DFT results

hexagonal NiSe; rev-vdW-DF2; cell volume per atom 15 A^3/atom; vs measured: volume 15.55 Å³/atom (diffraction)
AgCd2AlS4 (Pmn21), +2% equibiaxial strain in (001); PBEsol; cell volume per atom 23 A^3/atom
Sn5MgO6 (P4mm); LDA; cell volume per atom 17 A^3/atom
In3Cu5O4 (Cm), at 2.5 GPa; r2SCAN; cell volume per atom 15 A^3/atom